First-principles data

TiTa₈AlC₆ (space group P6̄m2), +1.2% biaxial strain in the (0001) plane by MACE-MPA-0 (machine-learned potential) → volume 13.0 Å³ per atom
Ti₂Pt₂GeSi (space group Pmn2₁) by GGA-PBEsol → volume 14.9 Å³ per atom
SnFCl (space group P4/nmm) by AM05 → volume 19.5 Å³ per atom; vs observed: SnFCl (Pnma): volume = 22.59 Å³/atom (diffraction)
CuCdGaO3 (space group P3m1), at 12 GPa by r2SCAN meta-GGA → volume 10.4 Å³ per atom
Nd2PdO4 (space group I4/mmm) by GGA-PBE → volume 14.4 Å³ per atom
rhombohedral Sb (space group R-3m) by r2SCAN meta-GGA → volume 31.3 Å³ per atom; vs observed: volume = 29.99 Å³/atom (78 K, diffraction)
CoAgCu₆ (space group P4/mmm), -3% biaxial strain in the (001) plane by SevenNet-0 (machine-learned potential) → volume 12.4 Å³ per atom
PbSi₄C₅ (space group R3m) by GFN1-xTB (tight binding) → volume 12.3 Å³ per atom